| formula | symmetry | system | measured | theory | remark | result |
|---|---|---|---|---|---|---|
| scheelite-type EuWO4 | - | - | - | r²SCANh | - | E_form -2.84 eV/atom |
| rock-salt CrN | Fm-3m | - | volume 8.92 Å³/atom (diffraction) | rev-vdW-DF2 | - | average volume per atom 8.6 Å³/atom |
| cubic diamond (C) | - | with r2SCAN cell and atomic positions | refractive index 2.4195 (diamond, at 589 nm); C (graphite, P63/mmc): size of the birefringence 0.5 (single crystal) | r²SCAN with independent particles and G0W0's gap, at long wavelengths | - | real part of the refractive index 2.26; birefringence δ 0.000 |
| face-centered cubic Ir | - | - | longitudinal speed of sound 5.38 km/s (298 K), transverse speed of sound 3042 m/s, or 3.042 km/s (polycrystal, 293 K), Debye temperature 425 K (A1) | vdW-DF3-opt2 | - | longitudinal sound speed 5.49 km s⁻¹; shear wave velocity 3.20 km s⁻¹; Debye temperature 435 K |
| hexagonal Ti5Si3 | - | - | volume 15.57 Å³/atom (diffraction) | DFT-LDA | - | average volume per atom 14.7 Å³/atom |
| rock-salt EuTe | Fm-3m | - | EuTe (Fm-3m): highest zone-centre phonon 110 cm⁻¹ (at 5 K, by far-infrared transmission, on a film) | r²SCAN0 | without LO-TO splitting | top zone-centre optical mode 104 cm-1 |
| Li2PbGeS4 | I-42m | - | - | HSE06+D3 | - | average volume per atom 19.7 Å³/atom |
| B1 TiC | - | - | shear modulus 182 GPa (cubic, polycrystal, 293 K), Young's modulus 440 GPa, Poisson's ratio 0.188 (298 K), C11 512 GPa (single crystal), C12 113 GPa (NaCl structure) | r²SCANh | - | polycrystalline shear modulus G 203 GPa; Young's modulus of a randomly oriented polycrystal 488 GPa; isotropic transverse contraction ratio 0.201; elastic tensor component C11 545 GPa; elastic tensor component C12 136 GPa; elastic tensor component C13 136 GPa |
| BiPS4 | Ibca | - | a = 10.601, b = 11.112, c = 19.661 Å (diffraction, on the paper's own axes) | rev-vdW-DF2 | - | unit-cell parameter a 11.023 Å; unit cell dimension b 10.660 Å; lattice parameter c 19.458 Å |
| pyrochlore Y2Ti2O7 | Fd-3m | - | bulk modulus 204 GPa (high-pressure X-ray diffraction) | revTPSS | - | bulk modulus B 193 GPa |
| LiYF4 | I41/a | - | - | DFT (r2SCAN) | - | cohesive energy 5.58 eV/atom |
| Heusler Pd2ZrAl | Fm-3m | - | a = 6.394 Å (polycrystal, powder X-ray diffraction) | PBE0 | - | unit-cell parameter a 6.419 Å |
| NaLiHSiB3O8 | P21/c | - | - | hybrid DFT (HSE06) | - | theoretical minimum direct band gap 7.12 eV |
| L21 Co2TiSn | - | - | a = 6.077 Å | DFT (r2SCAN) | - | unit-cell parameter a 6.056 Å |
| tetragonal FeSe | - | - | - | HSEsol | - | m_spin(Fe) 3.29 μB |
| Mg10Si3O14(OH)4 | Pnn2 | - | Mg10Si3O14(OH)4 (superhydrous B, Pnnm): formation enthalpy -9328 kJ/mol (298 K, drop-solution calorimetry) | DFT-LDA | - | E_form -2.83 eV/atom |
| MgB4 (magnesium boride) | Pnma | - | volume 9.04 Å³/atom (diffraction) | PET-OMATPES (a learned potential that was trained on r²SCAN), at its own relaxed structure and not DFT's | - | average volume per atom 8.9 Å³/atom |
| half-Heusler LiCdP | - | - | - | HSEsol | - | average volume per atom 18.3 Å³/atom |
| cubic SrF2 | Fm-3m | - | bulk modulus 69.87 GPa (fluorite, single crystal, from stiffness constants) | vdW-DF3-opt2 | - | bulk modulus B 73 GPa |
| orthorhombic SrPbO3 | - | with r2SCAN cell and atomic positions | band gap 1.76 eV (optical) | G0W0 from r²SCAN | - | theoretical band gap 1.62 eV |
| C14 ScMn2 | P63/mmc | - | - | BLYP | - | m_spin(Mn) 1.75 μB |
| D022 TaAl3 | I4/mmm | - | volume 15.75 Å³/atom (293 K, diffraction) | r²SCAN+D4 | - | average volume per atom 15.5 Å³/atom |
| Ba4Ru3O10 (barium ruthenium oxide) | Cmce | - | bulk modulus 113.3 GPa (X-ray diffraction to 5.4 GPa) | r²SCAN+rVV10 | - | bulk modulus B 114 GPa |
| NaYbS2 (sodium ytterbium sulfide) | R-3m | - | - | DFT (PBE) | - | m_spin(Yb) 0.52 μB |